First-principles data

orthorhombic EuMgF4 (Cmc2_1, no. 36) by DFT (r2SCAN) (remark: the magnetic order is undecided) => site magnetic moment (max.) 6.78 μB, volume magnetization μ0M 1.02 T, energetic preference for ferromagnetism over the lowest-lying alternative ordering 0.0 meV per magnetic atom
rhombohedral V2AlB5 (R-3m, no. 166) by DFT (r2SCAN) => site magnetic moment (max.) 0.60 μB, volume magnetization μ0M 0.00 T, magnitude of the spin polarisation of the Fermi-level density of states 0.0 %, energetic preference for ferromagnetism over the lowest-lying alternative ordering -5.7 meV per magnetic atom
L12 CrCo3 (Pm-3m) by DFT-PBE => site magnetic moment (max.) 1.80 μB, volume magnetization μ0M 0.23 T, magnitude of the spin polarisation of the Fermi-level density of states 88 %
tetragonal RbNi2Se2 (I4/mmm, no. 139) by DFT-PBE => site magnetic moment (max.) 0.55 μB, volume magnetization μ0M 0.00 T, magnitude of the spin polarisation of the Fermi-level density of states 0.0 %, energetic preference for ferromagnetism over the lowest-lying alternative ordering -10 meV per magnetic atom
tetragonal MnFeCo4Ge2 (P4/mmm, no. 123) by DFT (r2SCAN) => site magnetic moment (max.) 3.32 μB, volume magnetization μ0M 1.39 T, magnitude of the spin polarisation of the Fermi-level density of states 100 %, energetic preference for ferromagnetism over the lowest-lying alternative ordering 154 meV per magnetic atom
tetragonal Tb2W2Si2C (I4/mmm, no. 139) by DFT (r2SCAN) (remark: 4f moments left out) => site magnetic moment (max.) 0.05 μB, volume magnetization μ0M 0.04 T, magnitude of the spin polarisation of the Fermi-level density of states 11 %
tetragonal Rb3W2Co4As6 (I4/mmm, no. 139) by DFT (r2SCAN) (remark: the magnetic order is undecided) => site magnetic moment (max.) 0.58 μB, volume magnetization μ0M 0.00 T, magnitude of the spin polarisation of the Fermi-level density of states 0.0 %, energetic preference for ferromagnetism over the lowest-lying alternative ordering -3.6 meV per magnetic atom
tetragonal SrLaCuO4 (I4mm, no. 107) by DFT (r2SCAN) => site magnetic moment (max.) 0.77 μB, volume magnetization μ0M 0.00 T, energetic preference for ferromagnetism over the lowest-lying alternative ordering -153 meV per magnetic atom
LaAlSi (P4/nmm) by DFT (r2SCAN) (remark: the magnetic order is undecided) => site magnetic moment (max.) 0.05 μB, volume magnetization μ0M 0.02 T, magnitude of the spin polarisation of the Fermi-level density of states 0.0 %, energetic preference for ferromagnetism over the lowest-lying alternative ordering 0.1 meV per magnetic atom
trigonal MnF2 (manganese(II) fluoride) (P-3m1, no. 164) by r2SCAN+rVV10 => site magnetic moment (max.) 4.25 μB, volume magnetization μ0M 0.00 T, energetic preference for ferromagnetism over the lowest-lying alternative ordering -1 meV per magnetic atom [measured: MnF2 (rutile, P42/mnm): ordered moment = 4.98 μB (for Mn, extrapolated to 0 K)]
hexagonal Ti6Sn5 (P6_3/mmc, no. 194) by r2SCAN+rVV10 (remark: the magnetic order is undecided) => site magnetic moment (max.) 0.38 μB, volume magnetization μ0M 0.00 T, magnitude of the spin polarisation of the Fermi-level density of states 0.0 %, energetic preference for ferromagnetism over the lowest-lying alternative ordering -1 meV per magnetic atom
trigonal KCuMn2O6 (P-31m, no. 162) by r2SCAN+U (remark: the magnetic order is undecided) => site magnetic moment (max.) 2.68 μB, volume magnetization μ0M 0.34 T, energetic preference for ferromagnetism over the lowest-lying alternative ordering -73 meV per magnetic atom
tetragonal CeNi2Si2 (I4/mmm, no. 139) by DFT (r2SCAN) => site magnetic moment (max.) 0.51 μB, volume magnetization μ0M 0.08 T, magnitude of the spin polarisation of the Fermi-level density of states 7 %, energetic preference for ferromagnetism over the lowest-lying alternative ordering 4 meV per magnetic atom
Heusler Rh2MnGe (Fm-3m) by DFT (r2SCAN) => site magnetic moment (max.) 3.87 μB, volume magnetization μ0M 1.06 T, magnitude of the spin polarisation of the Fermi-level density of states 83 %, energetic preference for ferromagnetism over the lowest-lying alternative ordering 20 meV per magnetic atom [measured: saturation moment per atom = 1.155 μB (saturation magnetisation)]
rhombohedral PuNi2Al (R-3m, no. 166) by DFT (r2SCAN) => site magnetic moment (max.) 4.30 μB, volume magnetization μ0M 0.00 T, magnitude of the spin polarisation of the Fermi-level density of states 0.0 %, energetic preference for ferromagnetism over the lowest-lying alternative ordering -56.7 meV per magnetic atom
monoclinic NpGeAs (P2_1/m, no. 11) by DFT (r2SCAN) => site magnetic moment (max.) 3.69 μB, volume magnetization μ0M 0.66 T, magnitude of the spin polarisation of the Fermi-level density of states 62 %
cubic Ti3Pt (Pm-3n, no. 223) by r2SCAN+rVV10 (remark: the magnetic order is undecided) => site magnetic moment (max.) 0.41 μB, volume magnetization μ0M 0.09 T, magnitude of the spin polarisation of the Fermi-level density of states 3 %, energetic preference for ferromagnetism over the lowest-lying alternative ordering -9 meV per magnetic atom
monoclinic Cs5GdO4 (P2_1/m, no. 11) by DFT (r2SCAN) (remark: the magnetic order is undecided) => site magnetic moment (max.) 6.80 μB, volume magnetization μ0M 0.30 T, energetic preference for ferromagnetism over the lowest-lying alternative ordering 0.0 meV per magnetic atom
orthorhombic CmRu2C2 (Fddd, no. 70) by DFT (r2SCAN) => site magnetic moment (max.) 6.69 μB, volume magnetization μ0M 0.00 T, magnitude of the spin polarisation of the Fermi-level density of states 0.0 %, energetic preference for ferromagnetism over the lowest-lying alternative ordering -5 meV per magnetic atom
hexagonal ZrMnAs (P-62m, no. 189) by DFT (r2SCAN) => site magnetic moment (max.) 3.34 μB, volume magnetization μ0M 0.00 T, magnitude of the spin polarisation of the Fermi-level density of states 0.0 %, energetic preference for ferromagnetism over the lowest-lying alternative ordering -44 meV per magnetic atom
O1-CoO2 (P-3m1) by DFT (r2SCAN) (remark: the magnetic order is undecided) => site magnetic moment (max.) 0.87 μB, volume magnetization μ0M 0.00 T
orthorhombic ScZrPt (Fmmm, no. 69) by DFT (r2SCAN) => site magnetic moment (max.) 0.26 μB, volume magnetization μ0M 0.03 T, magnitude of the spin polarisation of the Fermi-level density of states 4 %, energetic preference for ferromagnetism over the lowest-lying alternative ordering -11 meV per magnetic atom
rhombohedral Sr3ErCrO6 (R-3c, no. 167) by DFT (r2SCAN) (remark: 4f moments left out) => site magnetic moment (max.) 2.38 μB, volume magnetization μ0M 0.00 T, energetic preference for ferromagnetism over the lowest-lying alternative ordering -8 meV per magnetic atom
tetragonal UNi2Si2 (I4/mmm, no. 139) by DFT (r2SCAN) => site magnetic moment (max.) 2.13 μB, volume magnetization μ0M 0.00 T, magnitude of the spin polarisation of the Fermi-level density of states 0.0 %, energetic preference for ferromagnetism over the lowest-lying alternative ordering -102 meV per magnetic atom